DFT results

LiCr<sub>3</sub>O<sub>8</sub> (C2/m) by r2SCAN meta-GGA => magnetic moment 0.00 μB per atom
ScTaC<sub>2</sub> (R-3m) by r2SCAN meta-GGA => magnetic moment 0.00 μB per atom
LaNiRuSi<sub>2</sub> (I-4m2) by r2SCAN meta-GGA => ρ<sub>calc</sub> 6.91 g/cm³, energy above the lowest-energy combination of other phases 36 meV/atom, cohesive energy 5.67 eV/atom, total density of states (TDOS) at E<sub>F</sub> 0.45 per eV per atom
LiPr<sub>2</sub>S<sub>2</sub>F<sub>3</sub> (Immm) by HSE06 hybrid DFT (remark: 4f levels left out) => calculated minimum direct energy gap 2.64 eV
LiNbIrSn (F-43m) by r2SCAN meta-GGA => maximum magnetic moment on an individual atom 0.74 Bohr magnetons, magnetization 0.18 T, magnitude of the spin polarization at the Fermi level 99 %, energy change from FM to the most stable non-FM ordering 55 meV per magnetic atom
TcAs (Pnma) by r2SCAN meta-GGA => ρ<sub>calc</sub> 9.40 g/cm³, cohesive energy 4.80 eV/atom, total density of states (TDOS) at E<sub>F</sub> 0.90 per eV per atom
CsCaAu<sub>3</sub>Bi<sub>2</sub> (P-3m1) by r2SCAN+rVV10 => shear modulus G 7.6 GPa, elastic modulus 19.9 GPa
NiAs-type CrSe (P6<sub>3</sub>/mmc) by r2SCAN meta-GGA => maximum magnetic moment on an individual atom 3.71 Bohr magnetons, magnetization 1.21 T, magnitude of the spin polarization at the Fermi level 100 %, energy change from FM to the most stable non-FM ordering 28 meV per magnetic atom; vs expt.: ordered moment = 2.9 μB (powder, for Cr, in the basal plane, neutron diffraction)
W2Cl7 (P42/mmc) by r2SCAN+U+rVV10 => maximal altermagnetic spin-splitting energy 0.31 eV, mean altermagnetic spin-splitting energy ⟨ΔE⟩ 0.065 eV, stabilization energy of the best altermagnetic state over the best non-altermagnetic state 4.0 meV per magnetic atom
Sc<sub>4</sub>Zr<sub>3</sub>S<sub>12</sub> (P2/m) by r2SCAN meta-GGA => formation enthalpy -1.99 eV/atom
CuMgN (I4/mmm) by HSE06 hybrid DFT => magnetic moment 0.00 μB per atom
LaNiGa<sub>2</sub> (Cmmm) by r2SCAN+rVV10 => calculated E<sub>g</sub> 0.00 eV
RbLaOs2O7 (P4/mmm) by r2SCAN meta-GGA => ρ<sub>calc</sub> 7.39 g/cm³, cohesive energy 5.54 eV/atom
KFeCoP<sub>2</sub> (I-4m2), double counting: fixed, kelvin: 600 by PBEsol+DMFT at 600 K with a fixed double counting, paramagnetic => energy gap from paramagnetic DMFT 0.0 eV, m*/m<sub>band</sub> (DMFT) 1.3, Sommerfeld constant per formula unit calculated within DMFT 6.6 mJ/(mol K²), largest dynamically screened local magnetic moment along a single axis in the paramagnetic phase (DMFT) 0.2 Bohr magnetons, largest instantaneous local magnetic moment along one axis from DMFT 1.73 Bohr magnetons
Y<sub>2</sub>MgGe<sub>2</sub> (Immm) by r2SCAN meta-GGA => ρ<sub>calc</sub> 5.14 g/cm³, cohesive energy 4.31 eV/atom, total density of states (TDOS) at E<sub>F</sub> 0.572 per eV per atom
Lu<sub>2</sub>GaAlO<sub>6</sub> (P31m) by HSE06 hybrid DFT => magnetic moment 0.00 μB per atom